Calculated properties

When the (010) CoNiGeSi surface (Pmc21, No. 26) (17.8 Å thin film) is calculated with DFT-PBEsol, the density of states within about 0.2 eV of the Fermi level is 0.378 states/eV per atom. When the (100) In2GaAs3 surface (I-4m2, No. 119) (8.3 Å thin film) is calculated with PBEsol+D3, the ionization energy is 4.84 eV. When TiPtSi2 (Pmn21, No. 31) is calculated with DFT-PBEsol, the lattice constant a is 3.545 Å, the lattice constant b is 5.468 Å, the lattice constant c is 6.242 Å, the density is 8.210 g/cm³, the mean distance to the nearest neighbour is 2.511 Å and the shortest distance between two atoms is 2.494 Å. When cubic perovskite MgRbF3 (Pm-3m) is calculated with PBE+D3, the longitudinal speed of sound in a polycrystal is 5.603 km/s, the transverse speed of sound in a polycrystal is 3.326 km/s and the elastic Debye temperature is 453.9 K. We ran PW91 on the (001) ordered Zr0.5Ti0.5O2 surface (P2/c, No. 13) (12.7 Å thin film) and found that its computed band gap is 2.27 eV. As measured, bulk Zr0.5Ti0.5O2 (alloy, Pbcn) has a band gap of 3.65 eV (diffuse reflectance at room temperature). We ran DFT-PBEsol on Pb on the Ti site in ordered Hf0.5Ti0.5N (P4/mmm, No. 123) (1 of 8 replaced) (remark: doubtful) and found that its substitution energy is 7.42 eV. When the (100) Co2HfSi2 surface (I4/mmm, No. 139) (5.6 Å thin film) is calculated with DFT-PBE, the surface energy is 2.54 J/m². We ran PBE+D3(BJ) on a neutral Ta-on-W antisite (site 1 of 3) in TaW3Se8 (Pmm2) (24-atom cell) and found that its mean outward shift of the defect site's first shell of neighbours is 0.029 Å and its largest shift of a host atom is 0.052 Å. When a 2D slab of LiGaCl4 (C2/m, No. 12) (layer number N = 1) is calculated with HSE06@PBE, the computed smallest direct gap is 4.651 eV. We ran DFT (LDA) on the (110) LiCrRu2 surface (Fm-3m, No. 225) (8.2 Å thin film) (remark: doubtful) and found that its density of states within about 0.2 eV of the Fermi level is 1.029 states/eV per atom. We ran MACE-MPA-0 (machine-learned potential) on the (010) TiMo surface (Cmmm, No. 65) (13.8 Å thin film) and found that its surface energy is 2.16 J/m². We ran PET-MAD-S 1.6+D3(BJ) (machine-learned potential) on In3TeSeS (Cm, No. 8) and found that its formation energy is -0.61 eV per atom.